Calculated properties

Ta2PtTi3 (space group R-3m); r²SCAN; volume 17 Å3/atom
ZrSH₂ (space group R3m); HSE; volume 11 Å3/atom
chalcopyrite-type zinc tin antimonide; vdW-DF-C09; volume 32 Å3/atom
HfO2 (space group Pca21), -1.5% uniaxial strain along [001]; r²SCAN; volume 11 Å3/atom; vs measured: unstrained HfO2 (P21/c): volume 11.53 Å³/atom (diffraction)
SiGe₃S₆Se₂ (space group P1); optB88-vdW (remark: doubtful: it relaxed to a cell whose proportions differ from the given one's by over 8%); volume 26 Å3/atom
Mg-Pd-Al compound Mg₂PdAl (space group P6₃/mmc); EAM (force field); volume 20 Å3/atom
Ti-Ag-Zn-Ga compound Ti₂AgZnGa₂ (space group P-6m2), P = 12 GPa; HSE; volume 15 Å3/atom
FeNi₂MgN (iron nickel magnesium nitride) (space group P4/mmm); r²SCAN; volume 11 Å3/atom
YCoSi (yttrium cobalt silicide) (space group P4/nmm); SevenNet-l3i5 (machine-learned potential); volume 18 Å3/atom
ordered Hg₀.₅Zn₀.₅Te (space group I-42d); PET-MAD-S 1.6+D3(BJ) (machine-learned potential); volume 31 Å3/atom
Hf-Ag compound HfAg₂ (space group P4/nmm), P = 2.5 GPa; r²SCAN; volume 19 Å3/atom
zirconium ditelluride (space group R-3m), +2.4% [11-20] uniaxial strain; vdW-DF3-opt2; volume 31 Å3/atom
ZrWCoSi2 (space group I-4m2), +1.5% biaxial strain in the (110) plane; r²SCAN; volume 16 Å3/atom
Co-Rh compound Co₄Rh (space group I4/m), (001) biaxial strain, ε = +1%; GGA-PBEsol; volume 11 Å3/atom
In2GaB6 (space group R-3m); GGA-PBEsol; volume 11 Å3/atom
NiZnGe (nickel zinc germanide) (space group Imma); HSE; volume 15 Å3/atom
MgPtPdSn (space group F-43m); HSEsol; volume 16 Å3/atom
Ru-Ni compound Ru₃Ni (space group P-6m2); LDA; volume 13 Å3/atom
YBiSbInO6 (space group R3), at 2 GPa; r²SCAN; volume 15 Å3/atom
zinc metatitanate (space group Cmc2₁); SOGGA; volume 10 Å3/atom
Y₂ScRh₃Ni₃In₃ (space group Imm2); r²SCAN; volume 17 Å3/atom
OsRuFe2P8 (space group C2/m); GGA-PBEsol; volume 13 Å3/atom
Ti-Mo compound TiMo₃ (space group Immm); EAM (force field); volume 16 Å3/atom
YGaH₆ (yttrium gallium hydride) (space group R-3m), (0001) biaxial strain, ε = -1%; HSE; volume 8 Å3/atom
TlZnInI2Br4 (space group C2); rev-vdW-DF2; volume 35 Å3/atom
Ta-Ir-Pt-Zn compound TaIrPtZn (space group I-4m2); r²SCAN; volume 15 Å3/atom
RbNaCdTe₂ (rubidium sodium cadmium telluride) (space group I-4m2); mBEEF; volume 36 Å3/atom
gallium nitride (space group R3m), P = 7.5 GPa; MACE-MPA-0 (machine-learned potential); volume 11 Å3/atom; vs measured: GaN (P63mc) at ambient pressure: volume 11.52 Å³/atom (diffraction)
Cs₂CdZnF₆ (cesium cadmium zinc fluoride) (space group Fm-3m); PBEsol+U; volume 16 Å3/atom
IrGe (iridium germanide) (space group P6₃/mmc); HSE; volume 16 Å3/atom; vs measured: IrGe (Pnma): volume 15.37 Å³/atom (diffraction)
In-Cu compound InCu (space group P6₃/mmc); GGA-PBEsol; volume 18 Å3/atom
NbSi3CGe3 (space group R3m); HSE; volume 19 Å3/atom